Computed values

Crystal & Symmetry & System & lab value & Theory & Result \\
\hline
tetragonal Ga$_{2}$AlAs$_{3}$ & I-4m2, #119 & at 0.5 GPa & - & HSE & computed minimum vertical band gap 1.817 eV \\
rhombohedral Al$_{4}$C$_{3}$ & - & +1.8% shear deformation between [0001] and [11-20] & - & HSE & computed minimum vertical band gap 2.872 eV; E$_{strain}$ 1.345 meV per atom; shearing stress 2.090 GPa \\
H4NF & P63mc & at 12 GPa & - & HSE & computed minimum vertical band gap 8.244 eV \\
Cd3Hg2S5 & R3m & - & - & HSE & computed minimum vertical band gap 1.145 eV \\
tetragonal Ge$_{3}$Si & P-4m2, #115 & - & - & r2SCAN+SOC & computed minimum vertical band gap 0.822 eV \\
ramsdellite TiO$_{2}$ & - & using the ZrO$_{2}$ cell parameters & unstrained TiO2 (anatase, I41/amd): smallest direct gap 3.98 eV (experiment quoted from earlier work) & HSE & computed minimum vertical band gap 4.529 eV \\
KNbS2 & P63/mmc & - & - & HSE & computed minimum vertical band gap 1.602 eV \\
orthorhombic Ga$_{2}$Al$_{2}$As$_{3}$Sb & Cmm2, #35 & +3% uniaxial strain parallel to [010] & - & MN15 & computed minimum vertical band gap 2.177 eV; E$_{strain}$ 6.414 meV per atom; uniaxial tensile stress (negative in compression) 2.901 GPa \\
ScVO4 & P2/c & - & ScVO4 (I41/amd): optical gap 3.49 eV (77 K, lowest band of the luminescence excitation spectrum) & HSE & computed minimum vertical band gap 3.552 eV \\
NaIn2GaBr4 & P2/m & - & - & GGA-PBEsol & computed minimum vertical band gap 0.978 eV \\
monoclinic MgPb$_{3}$Sn$_{2}$Te$_{6}$ & C2/m, #12 & at 2 GPa & - & HSE & computed minimum vertical band gap 0.824 eV \\
cubic ZrO$_{2}$ & Fm-3m, #225 & - & ZrO2 (monoclinic, P21/c): smallest direct gap 5.3 eV (electron energy loss spectroscopy) & PBE0 & computed minimum vertical band gap 6.118 eV \\
monoclinic RbBe$_{2}$F$_{5}$ & C2, #5 & - & - & HISS & computed minimum vertical band gap 10.52 eV \\
monoclinic BaCuYSe$_{3}$ & P2$_{1}$/m, #11 & using the BaCuBiSe$_{3}$ cell parameters & - & r²SCAN & computed minimum vertical band gap 0.930 eV \\
tetragonal SrAgSeCl & P4/nmm, #129 & - & - & MGGAC & computed minimum vertical band gap 2.014 eV \\
orthorhombic Sr$_{2}$CdSb$_{2}$ & Cmc2$_{1}$, #36 & - & - & DD-r2SCANH & computed minimum vertical band gap 1.451 eV \\